Computed values

SrCdSSe (space group R3m)
functional: r2SCAN
remark: without LO-TO splitting
ω_max(Γ): 223 cm^-1

MgHg3S4 (space group P-43m)
functional: MACE-MPA-0 (machine-learned potential)
remark: without LO-TO splitting
ω_max(Γ): 296 cm^-1

ZnGeN2 (space group R3m)
functional: PET-MAD-S 1.6 (machine-learned potential)
remark: without LO-TO splitting
ω_max(Γ): 800 cm^-1
expt.: ZnGeN2 (Pna21): highest zone-centre phonon 785.9 cm⁻¹ (single crystal, polarized micro-Raman)

Cd2Zn5S7 (space group R3m)
functional: Stillinger-Weber (force field)
remark: without LO-TO splitting
ω_max(Γ): 459 cm^-1